Computed values

Crystal & Symmetry & Case & Method & Calculated lowest direct bandgap [eV] & expt. \\
\hline
ZrPtS4 & P2/m & +3% [010] uniaxial strain & GW (G0W0 from PBE) & 1.331 & - \\
1T-HfSe2 & - & - & PBE+D3(BJ) & 1.377 & smallest direct gap 2.02 eV (1T, reflectivity) \\
InGaO2 & R3m & - & HSE06@PBE & 0.589 & - \\
clausthalite (PbSe) & - & - & PBE0 & 1.351 & smallest direct gap 0.29 eV (rocksalt, 300 K, direct) \\